- Cd₃Zn₃S₂Te₄ (P3m1): HSE06 (remark: without LO-TO splitting) maximum zone-center phonon frequency (no LO-TO splitting) 313 cm^-1
- ordered TlGaS₁.₅Se₀.₅ (R3m): SevenNet-l3i5+D3(BJ) (machine-learned potential) (remark: without LO-TO splitting) maximum zone-center phonon frequency (no LO-TO splitting) 286 cm^-1
- Hf₂GaO (R3m), on the lattice of Ti2GaO: r²SCAN (remark: without LO-TO splitting) maximum zone-center phonon frequency (no LO-TO splitting) 613 cm^-1
- ordered Mg₀.₅Cd₀.₅HOCl (P3m1): PBEsol (remark: without LO-TO splitting) maximum zone-center phonon frequency (no LO-TO splitting) 3579 cm^-1
- Rb₃As (rubidium arsenide) (Fm3̄m): PET-OMAD-S (machine-learned potential) (remark: without LO-TO splitting) maximum zone-center phonon frequency (no LO-TO splitting) 89 cm^-1
- YZr₄O₉ (P1), at 10 GPa: r²SCAN (remark: without LO-TO splitting) maximum zone-center phonon frequency (no LO-TO splitting) 696 cm^-1
- Mg2La3Ag (P4/mmm): PBEsol (remark: without LO-TO splitting) maximum zone-center phonon frequency (no LO-TO splitting) 204 cm^-1
- LaRhAu2 (I4/mmm): PBEsol (remark: without LO-TO splitting) maximum zone-center phonon frequency (no LO-TO splitting) 162 cm^-1
- Rb₂AsAgCl₆ (Fm3̄m), on the lattice of Rb2ScAgCl6: r²SCAN (remark: without LO-TO splitting) maximum zone-center phonon frequency (no LO-TO splitting) 276 cm^-1
- V₂MoRu (Fm3̄m): r²SCAN (remark: without LO-TO splitting) maximum zone-center phonon frequency (no LO-TO splitting) 259 cm^-1
- Ba₃Lu₂O₇ (I4/mmm), -1% biaxial strain in the (110) plane: PBEsol (remark: without LO-TO splitting) maximum zone-center phonon frequency (no LO-TO splitting) 565 cm^-1
- YVS₄ (P1̄): r2SCAN+D3(BJ) (remark: without LO-TO splitting) maximum zone-center phonon frequency (no LO-TO splitting) 537 cm^-1
- ZnTaF₆ (P312): PBEsol (remark: doubtful: a missing or small moment may come from starting with too little spin, or none; without LO-TO splitting) maximum zone-center phonon frequency (no LO-TO splitting) 509 cm^-1
- W₂P₃ (P6₃/mmc): HSE06+D3(BJ) (remark: without LO-TO splitting) maximum zone-center phonon frequency (no LO-TO splitting) 433 cm^-1
- SrSnF6 (Fm-3m): PBEsol (remark: without LO-TO splitting) maximum zone-center phonon frequency (no LO-TO splitting) 601 cm^-1
- Sc₂TiGeN (P4/mmm): PET-OMat-S (machine-learned potential) (remark: without LO-TO splitting) maximum zone-center phonon frequency (no LO-TO splitting) 590 cm^-1
- BaAlSnH (P3m1): HSE06 (remark: without LO-TO splitting) maximum zone-center phonon frequency (no LO-TO splitting) 1323 cm^-1
- MgSbSe₂Br (C2/m): r²SCAN (remark: without LO-TO splitting) maximum zone-center phonon frequency (no LO-TO splitting) 276 cm^-1
- ZrAuCd₂ (P4/mmm): HSE06 (remark: without LO-TO splitting) maximum zone-center phonon frequency (no LO-TO splitting) 190 cm^-1
- B4N2PAs (P3m1), at 3 GPa: HSE06 (remark: without LO-TO splitting) maximum zone-center phonon frequency (no LO-TO splitting) 1075 cm^-1
- GaSeCl (P2₁/m): HSE06+D3 (remark: without LO-TO splitting) maximum zone-center phonon frequency (no LO-TO splitting) 426 cm^-1
- Ni₇Ge (Fm3̄m), +2.4% biaxial strain in the (001) plane: r²SCAN (remark: without LO-TO splitting) maximum zone-center phonon frequency (no LO-TO splitting) 299 cm^-1
- chalcopyrite zinc germanium nitride: PET-OMat-S (machine-learned potential) (remark: without LO-TO splitting) maximum zone-center phonon frequency (no LO-TO splitting) 713 cm^-1; vs experimental value: ZnGeN2 (Pna21): highest zone-centre phonon = 785.9 cm⁻¹ (single crystal, polarized micro-Raman)
- CsInS₂ (I4/mcm): PBEsol (remark: without LO-TO splitting) maximum zone-center phonon frequency (no LO-TO splitting) 326 cm^-1
- Tl₂ThSnS₄ (P2/m): PET-MAD-S 1.6 (machine-learned potential) (remark: without LO-TO splitting) maximum zone-center phonon frequency (no LO-TO splitting) 293 cm^-1
- TiRh₂In (P4/mmm): HSEsol (remark: without LO-TO splitting) maximum zone-center phonon frequency (no LO-TO splitting) 288 cm^-1
- C (Fd-3m), +3% biaxial strain in the (110) plane: PBEsol (remark: without LO-TO splitting) maximum zone-center phonon frequency (no LO-TO splitting) 1282 cm^-1; vs experimental value: unstrained C (diamond, Fd-3m): highest zone-centre phonon = 1332 cm⁻¹ (single crystal, T2g, Raman)
- GaAl4N5 (Immm), +3% uniaxial strain along [010]: PBEsol (remark: without LO-TO splitting) maximum zone-center phonon frequency (no LO-TO splitting) 780 cm^-1
- Nb2Zn (P4/nmm): PBEsol (remark: without LO-TO splitting) maximum zone-center phonon frequency (no LO-TO splitting) 213 cm^-1
- NbTaMo4 (Cmmm), +1.5% shear strain between [100] and [001]: PET-OMat-S (machine-learned potential) (remark: without LO-TO splitting) maximum zone-center phonon frequency (no LO-TO splitting) 258 cm^-1
- Ni₂AuZn₃ (P4/mmm), on the lattice of Ni2AuCu3: r²SCAN (remark: without LO-TO splitting) maximum zone-center phonon frequency (no LO-TO splitting) 265 cm^-1
- ordered Cu₃Sn₀.₅Ge₀.₅ (P6̄m2): SevenNet-0 (machine-learned potential) (remark: without LO-TO splitting) maximum zone-center phonon frequency (no LO-TO splitting) 222 cm^-1